Formula & Space group & Case & Theory & Remark & Result & lab value \\
\hline
PtSSe & - & freestanding sheet & PBEsol & - & lattice constant a 3.612 Å; lattice constant b 6.263 Å; mean distance to the nearest neighbour 2.414 Å; height between the outermost atoms 2.611 Å & - \\
CoAg2Cu2 & R3m, #160 & - & PBE & doubtful: it includes the strain energy of another functional's geometry & formation energy 0.27 eV per atom & - \\
In3Li5O4 & Cm, #8 & - & PBEsol & - & mean distance from the Li site to its 2 nearest neighbours 1.865 Å & - \\
ordered Ba0.5Sr0.5ZrO3 & R3m, #160 & - & rigid-ion Morse (force field) & doubtful & lowest optical phonon at the zone centre (negative if imaginary) -68.02 cm⁻¹ & - \\
ordered PbSn2S1.5Se1.5 & Pm, #6 & [001] axis strained uniaxially by -1.5% & LDA & - & volume 24.7 Å³ per atom & - \\
LiCu2 & P6/mmm & - & PET-OMat-S (machine-learned potential) & - & lowest optical phonon at the zone centre (negative if imaginary) -80.24 cm⁻¹ & - \\
ilmenite sodium antimonate & - & (0001)-plane biaxial strain: +0.5% & PBEsol & - & strain normal to the (0001) plane -0.302 % & - \\
ordered Ga0.5Al0.5P & P3m1, #156 & P3m1 configuration, 25% heteroatomic pairs & r2SCAN & - & energy relative to the P3m1 order with 38% unlike pairs -0.515 meV/atom & - \\
GeSi3O8 & Cmmm & -1.6% biaxial strain in the (001) plane & PBE & - & hole mass (harmonic mean over directions) 1.223 m_e & - \\
hcp Mg & P63/mmc & - & MACE-MPA-0 (machine-learned potential) & - & bulk modulus 38 GPa & bulk modulus 35.6 GPa (hcp, 298 K, annealed) \\
ZrO2 & P42/nmc & -1.5% biaxial strain in the (001) plane & PET-MAD-S 1.6 (machine-learned potential) & - & energy relative to the unstrained cell 9.048 meV/atom; mean in-plane stress, positive in tension -8.732 GPa & - \\
fcc copper & - & - & BLYP & doubtful & shear modulus (Hill average) 37.68 GPa; Young's modulus (Hill average) 102.1 GPa; elastic constant C11 145.3 GPa; elastic constant C12 102.6 GPa; elastic constant C44 55.10 GPa; Poisson's ratio (Hill average) 0.354 & shear modulus 46 GPa (298 K, annealed), Young's modulus 130 GPa (fcc, 298 K), C11 168.4 GPa (single crystal, 300 K), C12 122.1 GPa (single crystal, 298 K), C44 75.4 GPa (single crystal, 298 K, adiabatic), Poisson's ratio 0.34 (fcc, 298 K) \\
c-boron nitride & - & - & PBE & - & volume 6.0 Å³ per atom & volume 5.91 Å³/atom (diffraction) \\
VTiCN & R3m, #160 & [0001] axis strained uniaxially by -1% & LDA & - & volume 8.8 Å³ per atom & - \\
Ta3Co3Ge2Si & P-6, #174 & - & MACE-MPA-0 (machine-learned potential) & - & bulk modulus 216 GPa & - \\
zinc-blende gallium phosphide & - & using the AlP cell parameters & PBE & - & mean electronic relative permittivity 10.73; long-wavelength refractive index (mean over directions) 3.276; birefringence (extraordinary less ordinary index) 0.000 & unstrained GaP (cubic, F-43m): electronic permittivity 9; unstrained GaP (zincblende, F-43m): refractive index 3.32 (at 299792 nm, at 1 THz) \\
AuMg4As3 & P-6m2, #187 & - & revPBE & - & calculated band gap 0.00 eV & - \\
TaSbO5 & I4mm, #107 & - & SevenNet-l3i5+D3(BJ) (machine-learned potential) & - & lowest optical phonon at the zone centre (negative if imaginary) -141.3 cm⁻¹ & - \\
ordered W0.5Mo0.5Te2 & P-6m2, #187 & +2.4% shear, axes [1-100] and [0001] & HSE06@PBE & - & calculated smallest direct gap 1.467 eV & - \\
Ag2CuAl & P3m1, #156 & at a pressure of 2.5 GPa & PBEsol & - & volume 14.8 Å³ per atom & - \\
CdSn4S2Te3 & I4mm & on the lattice of PbSn4S2Te3 & r2SCAN & - & density of states within about 0.2 eV of the Fermi level 0.128 states/eV per atom & - \\
FeCo3Ni & R3m & - & PBEsol & - & formation energy 0.03 eV per atom & - \\
strontium titanate (SrTiO3) & P4mm, #99 & - & CHGNet 0.3.0 (machine-learned potential) & - & volume 12.3 Å³ per atom & SrTiO3 (Pm-3m): volume 11.91 Å³/atom (diffraction) \\
cadmium metagermanate (CdGeO3) & R-3c, #167 & (0001)-plane biaxial strain: -1% & PBEsol & - & mean electron effective mass 0.19 electron masses & - \\